First-principles data

| Formula | Symmetry | Method | Elastic constant C33 [GPa] | Elastic constant C44 [GPa] | Elastic constant C66 [GPa] | observed |
|---|---|---|---|---|---|---|
| zircon terbium vanadate | - | vdW-DF3-opt2 | 314 | 45.8 | 15.9 | C66 = 13.1 GPa |
| half-Heusler CoHfSb | - | B3LYP | 272 | 73.8 | 73.8 | - |
| A15 trimolybdenum silicide | - | OFR2 | 501 | 118 | 118 | C44 = 130 GPa (single crystal, nanoindentation) |
| Mg<sub>10</sub>Si<sub>3</sub>O<sub>18</sub>H<sub>4</sub> | Pnn2 | BLYP | 252 | 75.3 | 73.6 | - |
| body-centered cubic niobium | - | r2SCAN+rVV10 | 258 | 13.7 | 13.7 | C44 = 28.7 GPa (single crystal, 300 K) |
| omega-tungsten diboride | - | GGA-PBE | 678 | 225 | 222 | - |
| ilmenite iron(II) titanate | R-3 | HSE | 255 | 51.7 | 76.8 | - |
| gahnite (zinc aluminate) | - | BEEF-vdW | 273 | 139 | 139 | C44 = 139 GPa (spinel, single crystal, 298 K, Brillouin scattering) |